Computed values

compound  symmetry  case  experiment  theory  remark  result
Ag₂Sn₃  No. 194  -  -  LDA  -  density of states within about 0.2 eV of the Fermi energy 0.440 states/eV per atom
LaGe₄C₄  No. 187  -  -  PBEsol+D3(BJ)  -  density of states within about 0.2 eV of the Fermi energy 0.379 states/eV per atom
MnCo₃Te₂Se₂  No. 35  -  -  PBEsol  -  density of states within about 0.2 eV of the Fermi energy 0.740 states/eV per atom; spin polarization ratio near the Fermi energy 13.35 %; Voigt–Reuss–Hill shear modulus 19.35 GPa; Young's modulus (Voigt–Reuss–Hill average) 52.46 GPa; max. atomic spin moment m_s 1.847 μB; ν_H 0.356
FePtNi₄  No. 12  -  -  PBEsol  -  density of states within about 0.2 eV of the Fermi energy 0.843 states/eV per atom; spin polarization ratio near the Fermi energy -56.18 %; max. atomic spin moment m_s 2.820 μB
manganese(II) nitride  No. 139  -  ordered moment 3.4 μB (for Mn, 11 K, neutron powder diffraction)  LDA  not the ground state  density of states within about 0.2 eV of the Fermi energy 0.840 states/eV per atom; spin polarization ratio near the Fermi energy -2.88 %; max. atomic spin moment m_s 2.514 μB; MAE (positive for easy axis) -0.156 meV/atom; MCA energy density (+ easy axis, − easy plane) -2.696 MJ/m³; orbital moment m_orb of the most strongly magnetic element 0.006 μB
manganese disilicide  No. 225  -  -  SCAN  -  density of states within about 0.2 eV of the Fermi energy 0.433 states/eV per atom; average Fermi velocity 6.299 10⁵ m/s; spin polarization ratio near the Fermi energy -24.55 %; max. atomic spin moment m_s 2.052 μB
L12 FePd3  Pm-3m  -1.6% uniaxial strain along [110]  unstrained FePd3 (Cu3Au type, Pm-3m): ordered moment 2.86 μB (for Fe)  r2SCAN  -  density of states within about 0.2 eV of the Fermi energy 0.547 states/eV per atom; average Fermi velocity 3.732 10⁵ m/s; spin polarization ratio near the Fermi energy -48.98 %; max. atomic spin moment m_s 3.574 μB; energy difference ΔE with respect to the unstrained lattice 2.579 meV/atom; σ (uniaxial, tension positive) -3.702 GPa
NbMo₂CrN₂  No. 99  -  -  PBEsol  -  density of states within about 0.2 eV of the Fermi energy 0.408 states/eV per atom; spin polarization ratio near the Fermi energy 10.95 %; max. atomic spin moment m_s 1.983 μB; MAE (positive for easy axis) 0.034 meV/atom; MCA energy density (+ easy axis, − easy plane) 0.472 MJ/m³; orbital moment m_orb of the most strongly magnetic element -0.043 μB
NiAlSn  No. 216  -  -  mBEEF  -  density of states within about 0.2 eV of the Fermi energy 0.318 states/eV per atom; average Fermi velocity 10.14 10⁵ m/s
ordered Mg₀.₅Zn₀.₅ZrPt₂  No. 166  -  -  MS-PBEl  -  density of states within about 0.2 eV of the Fermi energy 0.504 states/eV per atom
AlAsS₂  No. 13  -  -  r2SCAN  -  density of states within about 0.2 eV of the Fermi energy 0.159 states/eV per atom
FePt₄Zn  No. 123  biaxial ε_∥ = -3%, (001) plane  -  r2SCAN  -  density of states within about 0.2 eV of the Fermi energy 0.468 states/eV per atom; spin polarization ratio near the Fermi energy -25.21 %; max. atomic spin moment m_s 3.304 μB; orbital moment m_orb of the most strongly magnetic element 0.048 μB; energy difference ΔE with respect to the unstrained lattice 24.74 meV/atom; mean biaxial stress (tension positive) -9.907 GPa
MoNb₂C  No. 63  same cell size and shape as MoCr₂C  -  PBEsol  -  density of states within about 0.2 eV of the Fermi energy 0.447 states/eV per atom
WIr2Co  Ama2  -  -  SCAN  -  density of states within about 0.2 eV of the Fermi energy 0.448 states/eV per atom; spin polarization ratio near the Fermi energy 3.07 %; max. atomic spin moment m_s 1.459 μB
TaTiCo₃Cu  No. 160  ε_[0001] = +0.8%, uniaxial  -  HSE06  -  density of states within about 0.2 eV of the Fermi energy 0.603 states/eV per atom; energy difference ΔE with respect to the unstrained lattice 0.813 meV/atom; σ (uniaxial, tension positive) 2.517 GPa
LiCuAg₃Zn₄  No. 44  biaxial ε_∥ = +1.5%, (010) plane  -  GAM  -  density of states within about 0.2 eV of the Fermi energy 0.279 states/eV per atom; energy difference ΔE with respect to the unstrained lattice 3.049 meV/atom; mean biaxial stress (tension positive) 2.203 GPa